Computed values

Ag2BiGaSe4 (P-1), C2/m order / PBEsol / volume 21.6 Å³/atom
tetragonal UIr₂Ge₂ (I4/mmm, tetragonal) / v2-sregTM (remark: not the ground state) / magnetic moment 0.50 μB/atom
rhombohedral Sn₃Si₂ (R-3m, rhombohedral), at 1 GPa / PBEsol / volume 27.9 Å³/atom
orthorhombic Zr₂I₅Br (Amm2, orthorhombic) / rVV10 / volume 37.0 Å³/atom
Mg2NaAlSe4 (I-42m) / r²SCAN / volume 26.4 Å³/atom
orthorhombic C₅H₅Br₂N (Pca2₁, orthorhombic), at 6 GPa / r²SCAN+D3(BJ) / volume 10.4 Å³/atom [measured: C5H5Br2N (Pca21) at ambient pressure: volume = 13.58 Å³/atom (297 K, diffraction)]
monoclinic Ag₂NiPbO₄ (P2/m, monoclinic), constrained to the Na₂NiPbO₄ lattice / BEEF-vdW / magnetic moment 0.24 μB/atom
InAl2As3 (Cm), Cm order / PBEsol / hole mass (harmonic mean over directions) 0.162 m_e / median energy of the optical transitions 3.948 eV / energy relative to the Cc order 8.150 meV/atom
cubic V₃Fe (Pm-3n, cubic) / PET-OMat-S (machine-learned potential) / volume 12.5 Å³/atom
monoclinic Zr₃VMoC₅ (Cm, monoclinic) / r²SCAN / mean distance from the Zr site to its 6 nearest neighbours 2.288 Å
tetragonal MgNa₂SnSe₄ (I-4, tetragonal), constrained to the MgAg₂SnSe₄ lattice / HSE06 / electron effective mass 0.30 m_e
rhombohedral In₆GaN₇ (R3, rhombohedral), under uniaxial strain of -1.2% in the [1-100] direction / HSE06 / theoretical smallest direct gap 0.717 eV
rhombohedral Mn₃Sn₂S₂ (R-3m, rhombohedral) / SevenNet-l3i5 (machine-learned potential) / bulk modulus 99 GPa
Pb3Sn2ZnTe6 (C2/m) / r²SCAN / formation energy -0.36 eV/atom
monoclinic FeSbTe (P2₁/c, monoclinic), under uniaxial strain of +2.25% in the [100] direction / HSE06 / lattice constant a 6.576 Å / lattice constant b 6.327 Å / lattice constant c 6.461 Å / density 8.382 g/cm³ / mean distance to the nearest neighbour 2.507 Å / shortest distance from Fe to its first shell of neighbours 2.464 Å [measured: unstrained FeSbTe (arsenopyrite type, P21/c): density = 7.97 g/cm³ (298 K, X-ray density)]
monoclinic AgFeTi₃O₈ (Cm, monoclinic) / PBE+U / volume 11.6 Å³/atom
MnRu (Pm-3m), on the lattice of MnFe / LDA / magnetic moment 1.26 μB/atom
monoclinic TiTaAl₆ (C2/m, monoclinic) / r²SCAN / formation energy -0.41 eV/atom
rhombohedral ZrTiPd₂Si₂ (R3m, rhombohedral), (11-20) plane strained biaxially by +2.4% / HSE06 / theoretical band gap 0.82 eV
cubic Rb₂MnCl₆ (Fm-3m, cubic), parallel (FM) spin order / HSE06 / magnetic moment 0.33 μB/atom
hexagonal In₃AuAl₃Ge₂ (P-62m, hexagonal), +2.4% equibiaxial strain in (10-10), other strain components zero / HSE06 / density of states within about 0.2 eV of the Fermi level 0.352 states/eV per atom / mean in-plane stress, positive in tension 3.282 GPa
Al5BN5P (Cm) / r²SCAN / theoretical band gap 1.23 eV
cubic TiB₁₂ (Fm-3m, cubic), constrained to the HfB₁₂ lattice / HSE06 / theoretical band gap 0.00 eV
C4OS5 (Pc), at 2 GPa / PET-MAD-S 1.6+D3(BJ) (machine-learned potential) / volume 16.1 Å³/atom [measured: C4OS5 (Pc) at ambient pressure: volume = 18.66 Å³/atom (294 K, diffraction)]
inverse Heusler Fe₂CoGe, (110) plane strained biaxially by +2% / MS-B86bl / density of states within about 0.2 eV of the Fermi level 0.468 states/eV per atom / mean Fermi velocity 3.806 10⁵ m/s / spin polarisation near the Fermi level 25.91 % / largest spin moment on one atom 2.714 μB
monoclinic In₅BP₄Sb₂ (Cm, monoclinic) / r²SCAN / volume 25.8 Å³/atom
L12 TiCo3 (Pm-3m) / v2-sregTM / density of states within about 0.2 eV of the Fermi level 0.936 states/eV per atom / mean Fermi velocity 2.705 10⁵ m/s / spin polarisation near the Fermi level -84.67 % / largest spin moment on one atom 1.134 μB
trigonal BaY₂Se₃ (P-3m1, trigonal), P3m1 ordered phase, 17% dissimilar pairs / TM (remark: doubtful: it includes the strain energy of another functional's geometry) / formation energy -1.94 eV/atom
cubic Li₂PtCl₆ (Fm-3m, cubic) / OFR2 / theoretical band gap 1.58 eV
Mg3In2Si3 (Immm) / r²SCAN / density 4.061 g/cm³ / mean distance to the nearest neighbour 2.790 Å / lattice constant a 3.645 Å / lattice constant b 4.342 Å / lattice constant c 19.99 Å / mean distance from the Si site to its 12 nearest neighbours 2.957 Å
trigonal Hf₄SnS₉Se (P3m1, trigonal), at 8 GPa / rev-vdW-DF2 (remark: doubtful: the gap is so narrow that the bands may be crossed or inverted) / theoretical band gap 0.11 eV
bcc Sr / PBEsol+D3(BJ) / volume 48.2 Å³/atom [measured: Sr (Fm-3m): volume = 56.32 Å³/atom (diffraction)]